Simulation summary

| crystal | space group | case | functional | V/N [Å^3/atom] | measured |
|---|---|---|---|---|---|
| monoclinic Na2TaO3 | C2/m | - | DFT-PBEsol | 11.7 | - |
| orthorhombic AlTaNbMo3 | Cmm2 | - | PET-OMat-S (machine-learned potential) | 16.5 | - |
| monoclinic ordered Ge0.5SiSn0.5C | Cm | +1.5% biaxial strain parallel to (100) | DFT (LDA) | 14.9 | - |
| MgZnO2 | Cm | - | rigid-ion Morse (force field) | 11.8 | - |
| tetragonal RbH8GaN4 | P4/n | - | SevenNet-l3i5+D3(BJ) (machine-learned potential) | 10.3 | - |
| Mg5ZnSe6 | P4/mmm | - | DFT-PBEsol | 19.9 | - |
| SbInS2 | P-6m2 | - | MACE-MPA-0 (machine-learned potential) | 26.9 | - |
| TiVZn6 | P4/mmm | +1.5% uniaxial strain along [110] | DFT-PBE | 14.6 | - |
| trigonal HfSnSSe3 | P3m1 | - | SevenNet-l3i5+D3(BJ) (machine-learned potential) | 24.5 | - |
| hexagonal Ti3Ni3Ge2Si | P-6 | - | optB88-vdW | 13.8 | - |
| tetragonal Fe2Co3Ag3 | P4mm | +0.75% [001] uniaxial strain | PET-OMat-S (machine-learned potential) | 13.9 | - |
| Co2Ni2Mn | R-3m | - | DFT-PBEsol | 10.2 | - |
| cubic Hf4Ni7Ge6 | Im-3m | +3% biaxial strain parallel to (001) | SevenNet-0 (machine-learned potential) | 14.8 | - |
| monoclinic WNbVSi6 | P2 | -1.6% [001] uniaxial strain | SevenNet-l3i5 (machine-learned potential) | 13.7 | - |
| 2H-WSe2 | - | -0.5% biaxial strain parallel to (0001) | DFT (LDA) | 19.4 | unstrained WSe2 (P63/mmc): volume = 20.15 Å³/atom (diffraction) |
| trigonal ordered Ga0.5Al0.5P0.5Sb0.5 | P3m1 | - | DFT-r2SCAN | 24.5 | - |
| monoclinic NbTi3O8 | C2/m | -1.2% biaxial strain parallel to (001) | DFT-PBEsol | 10.6 | - |
| CuGaSTe | C2 | - | DFT-PBEsol | 22.5 | - |
| orthorhombic ordered CsAuBr2.5I0.5 | Fmm2 | - | DFT-PBE | 38.6 | - |
| Mo2NbCN2 | Pm | - | DFT-PBEsol | 10.9 | - |
| Al4P2AsSb | Pmm2 | +1.5% uniaxial strain along [001] | DFT-PBE | 23.8 | - |
| HfPtSi2 | Pmn21 | - | PET-OMAD-S (machine-learned potential) | 15.2 | - |
| trigonal HfZrNbN3 | P-3m1 | -1.5% biaxial strain parallel to (0001) | PET-OMat-S (machine-learned potential) | 11.5 | - |
| La-123 (Ba2LaCu3O7) | - | - | DFT-r2SCAN | 13.8 | - |
| rhombohedral Li2Zn2GaSb | R3m | - | MACE-MPA-0 (machine-learned potential) | 19.5 | - |
| NbMoN2 | P-6m2 | +2% biaxial strain in the (0001) plane | PW91 | 10.8 | - |
| rhombohedral NaYAsBr | R3m | at 8 GPa | DFT-PBE | 23.1 | - |
| trigonal In2GaP2Bi | P3m1 | -0.5% biaxial strain parallel to (0001) | DFT-PBEsol | 27.1 | - |
| Bi3SbTe6 | R3m | - | r2SCAN+D3(BJ) | 34.4 | - |
| hexagonal BaPt5 | P6/mmm | +1.5% biaxial strain parallel to (0001) | SevenNet-0 (machine-learned potential) | 20.3 | - |
| orthorhombic ordered InTe0.25Se0.5S0.25 | Fmm2 | -3% biaxial strain parallel to (001) | DFT-PBE | 29.0 | - |
| orthorhombic SnGe2WO8 | Cmm2 | - | MACE-MPA-0 (machine-learned potential) | 11.1 | - |